First-principles data

At the PBEsol level, N_O (site 3 of 4) in ordered Mg₀.₇₅Zn₀.₂₅O [Pmm2, #25] (on 1 of 16 sublattice sites) shows a total magnetization of the cell of 1 μB and a maximum local spin moment of 0.329 μB. At the optB88-vdW level, Pb substituting for Al in ScAl2As3 [P-6m2] (12.5% Pb) shows a near-Fermi-level density of states (DOS, window half-width ≈ 0.4 eV) of 0.340 states/eV per atom. According to SCAN, neutral C_N in Hf₂CN [P3̄m1, #164] (36 atoms/cell) has a near-Fermi-level density of states (DOS, window half-width ≈ 0.4 eV) of 0.275 states/eV per atom. At the revPBE level, a Sc₂AlN₃(001) slab [Immm, #71] (9.2 Å slab) shows an E_vac − E_VBM of 2.78 eV. According to PBE, an ordered Ta₀.₅Nb₀.₅Tc(110) slab [Fm3̄m, #225] (6.8 Å slab) has a specific surface energy of 2.87 J/m². According to HSE06, the (11-20) surface of HgZnTe2 [P3m1] (8.9 Å film) has a computed Eg^dir of 2.043 eV. According to PBE+D4, a BAlN₂(112̄0) slab [P3m1, #156] (5.7 Å slab) has a specific surface energy of 1.02 J/m². According to PBE, a rutile titanium(IV) oxide(001) slab (7.4 Å slab) has an E_vac − E_VBM of 5.67 eV. As measured, it has an ionisation energy of 7.36 eV (single crystal, (001) face, photoelectron spectroscopy). According to PBEsol, BaCdAs2O7 [P-1] has a lattice parameter a of 5.835 angstrom, a unit-cell edge length b of 7.335 angstrom, a cell parameter along the c axis of 7.735 angstrom, a crystallographic density Dx of 5.266 g/cm³, an average nearest-neighbor distance ⟨dNN⟩ of 1.840 angstrom and an average distance between Ba and its 9 nearest neighbours of 2.847 angstrom. Experiment gives it a = 5.811, b = 7.295, c = 7.72 Å (single crystal, single-crystal X-ray diffraction, on the paper's own axes). According to PBEsol, neutral Pd_Sn in SnZnPd₂La₂ [Pc, #7] (24 atoms/cell) has an average outward displacement of the defect's nearest neighbors of -0.008 angstrom and a maximum change in position of a host atom of 0.179 angstrom. According to SevenNet-l3i5 (machine-learned potential), Ni₃Cu₃Se₅S [P3m1, #156] has an E_form of -0.16 eV atom⁻¹. At the PBEsol level, Hf3ZrSn2O2 [C2] shows an average distance between Zr and its 2 nearest neighbours of 2.124 angstrom and an average distance between Sn and its 2 nearest neighbours of 2.989 angstrom.